Compound & Space group & System & expt. & Theory & Remark & Result \\
\hline
LaIrPd & Imma & - & - & vdW-DF & - & density of states within about 0.2 eV of the Fermi energy 0.625 states/eV per atom \\
Mo$_{2}$Ir$_{3}$Ni$_{3}$ & P$\bar{6}$m2 & - & - & DFT-PBEsol & - & formation enthalpy -0.22 eV per atom \\
PtGeNiSi$_{3}$ & Pm & - & - & DFT-HSE06 & doubtful: it includes the strain energy of another functional's geometry & formation enthalpy -0.20 eV per atom \\
Mg$_{2}$Pb$_{3}$S$_{3}$Se$_{2}$ & Imm2 & - & - & DFT-PBEsol & - & theoretical bandgap energy 0.57 eV \\
AgAuS & P1 & P1 ordered phase, 62% dissimilar pairs & - & PET-OMat-S+D3(BJ) (machine-learned potential) & - & K$_{0}$ 42 GPa \\
PbCO3 & Pmmn & - & - & TASK & doubtful & hole effective mass (harmonic mean over directions) 2.817 m_e \\
LiNaAl$_{2}$Se$_{4}$ & Fmm2 & - & - & DFT-HSE06 & - & volume 24.8 A^3/atom \\
Al5As4Sb & I-4 & - & - & DFT-PBEsol & - & volume 24.1 A^3/atom \\
Pb$_{7}$Se$_{6}$Te & R3m & - & - & vdW-DF & doubtful: it includes the strain energy of another functional's geometry & formation enthalpy -0.44 eV per atom \\
rhombohedral S & R-3 & -2.25% biaxial strain in the (11-20) plane, other dimensions held & unstrained S (α, orthorhombic, Fddd): refractive index = 2.0377 (at 589 nm, orthorhombic) & DD-r2SCANH & - & strong-absorption edge at α = 10 × 10⁴ cm⁻¹ 4.726 eV; reflectivity at 589 nm 16.62 %; refractive index at 589 nm 2.377; imaginary part of the refractive index at 589 nm 0.000; refractive index at 193 nm 2.428; imaginary part of the refractive index at 193 nm 1.574 \\
CsCoS$_{2}$ & R3m & - & - & DFT-r2SCAN & - & formation enthalpy -0.71 eV per atom \\
C$_{23}$H$_{11}$F$_{5}$Te$_{2}$S$_{2}$ & P$\bar{1}$ & - & - & rVV10 & - & formation enthalpy -0.18 eV per atom \\
wolframite-type GaTaO$_{4}$ & - & ε$_{biax}$ = +3% in the (001) plane & unstrained GaTaO4 (P2/c): band gap = 4.61 eV (powder, diffuse reflectance) & DFT-HSE06 & - & theoretical bandgap energy 5.13 eV \\
MnNiZn$_{6}$ & I4/mmm & - & - & DFT-r2SCAN & - & theoretical bandgap energy 0.00 eV \\
Co5Ni3 & I-4m2 & - & - & rev-vdW-DF2 & doubtful: it includes the strain energy of another functional's geometry & formation enthalpy 0.00 eV per atom \\
Ti$_{5}$IrGa$_{2}$ & I4/mmm & - & - & optB88-vdW & - & density of states within about 0.2 eV of the Fermi energy 0.712 states/eV per atom \\
C8H7BrO2 & P-1 & at 4 GPa & - & r2SCAN+D3(BJ) & - & CBM effective mass 5.61 m_e \\
Y$_{2}$Zr$_{2}$Se$_{3}$S$_{3}$ & Pm & - & - & DFT (LDA) & doubtful & density of states within about 0.2 eV of the Fermi energy 0.287 states/eV per atom \\
ScCoNiGe$_{2}$ & I$\bar{4}$m2 & - & - & OFR2 & doubtful: it includes the strain energy of another functional's geometry & formation enthalpy -0.56 eV per atom \\
NaLiSc$_{2}$S$_{4}$ & P3m1 & - & - & MS2 & - & hole effective mass (harmonic mean over directions) 0.558 m_e \\
corundum-type Mg$_{4}$Ta$_{2}$O$_{9}$ & P$\bar{3}$c1 & - & - & DFT-r2SCAN & doubtful & hole effective mass (harmonic mean over directions) 1.316 m_e \\
Cd$_{4}$ZnS$_{5}$ & R3m & ε$_{biax}$ = +2.4% in the (0001) plane & - & DFT-r2SCAN & - & relative change in the (0001) interplanar spacing -1.996 % \\
LuS2 & C2/m & - & - & DFT-HSE06 & - & theoretical direct band gap 3.177 eV; Hill shear modulus 36.67 GPa; Young's modulus E in the Hill approximation 95.18 GPa; ν (Hill average) 0.298; longitudinal sound speed in the polycrystalline material 4.579 km s⁻¹; transverse elastic wave velocity in the polycrystal 2.457 km s⁻¹ \\
Mn$_{2}$AlPt & P4/mmm & - & - & LAK & not the ground state & density of states within about 0.2 eV of the Fermi energy 0.362 states/eV per atom; average v$_{F}$ 5.598 10⁵ m/s; spin polarization ratio near the Fermi energy -15.15 %; largest on-site spin moment 3.847 μ_B \\